First-principles data

Crystal  Symmetry  Case  Functional  Remark  Highest Γ-point phonon frequency [cm^-1]  expt.
AuGe  P63/mmc, hexagonal  -  vdW-DF3-opt1  without LO-TO splitting  157  -
TiTaWPt  F-43m, cubic  -  PBEsol  without LO-TO splitting  235  -
Ag2SnPbBr6  Cm, monoclinic  +2% (001) biaxial strain, out-of-plane dimension fixed  r²SCAN  without LO-TO splitting  155  -
ordered Sc0.25In0.25Al0.5N  P-4m2, tetragonal  at 5 GPa  SevenNet-0 (machine-learned potential)  without LO-TO splitting  724  -
Zn2Cd4SeTe5  P3m1  +3% biaxial strain in the (0001) plane, other dimensions held  PBEsol  without LO-TO splitting  205  -
Ta5Pt2  I4/mmm, tetragonal  -  HSE06  without LO-TO splitting  179  -
Hf2Mo  Cmcm, orthorhombic  uniaxial strain ∥ [010]: +2%  r²SCAN  without LO-TO splitting  188  -
Hf2V3Pt  R-3m, rhombohedral  -  HSE06  without LO-TO splitting  322  -
ordered Hg0.25Mg0.75O  P-4m2, tetragonal  -  MACE-MPA-0 (machine-learned potential)  without LO-TO splitting  571  -
SiO2  P6322, hexagonal  uniaxial strain ∥ [0001]: +2.4%  PBEsol  without LO-TO splitting  1187  unstrained SiO2 (P42/mnm): highest zone-centre phonon = 966.2 cm⁻¹ (Raman)
Nb4Au  Fmmm, orthorhombic  -  PBEsol  without LO-TO splitting  209  -
HfSH2  R-3m, rhombohedral  -  rVV10  without LO-TO splitting  1354  -
ordered GeS0.5Se1.5  Cm, monoclinic  -2.4% (001) biaxial strain  r²SCAN+D3(BJ)  without LO-TO splitting  419  -
Sr2AlNbO6  I4/m  +2.4% uniaxial strain along [110], other dimensions held  PBEsol  without LO-TO splitting  815  -
MgZrCd  P4/nmm  -  PBEsol  without LO-TO splitting  229  -
TaMoAsP  Imm2  -  PET-OMat-S (machine-learned potential)  without LO-TO splitting  367  -
KCuF2  I-42d, tetragonal  -  PBEsol  without LO-TO splitting  352  -
ordered Ga0.75Al0.25Sb  P-43m, cubic  at 2 GPa  r²SCAN  without LO-TO splitting  331  -
ordered In0.2Al0.8N  Imm2, orthorhombic  -  PET-OMat-S (machine-learned potential)  without LO-TO splitting  758  -
Ga2TeS  P-3m1  +2.25% shear strain between [1-100] and [0001]  r²SCAN+D3(BJ)  without LO-TO splitting  313  -
RbLi2Bi  R3m  -  PBEsol  without LO-TO splitting  367  -
Be2CdZn2Se5  R3m, rhombohedral  -  PBEsol  without LO-TO splitting  540  -
CaMn2As2  P-3m1, trigonal  -  r²SCAN  not the ground state; without LO-TO splitting  209  -
GaSb  -  strained +2.25% in shear between [110] and [001]  BLYP  without LO-TO splitting  195  GaSb (F-43m): highest zone-centre phonon = 226 cm⁻¹ (by Raman scattering, on a bulk sample)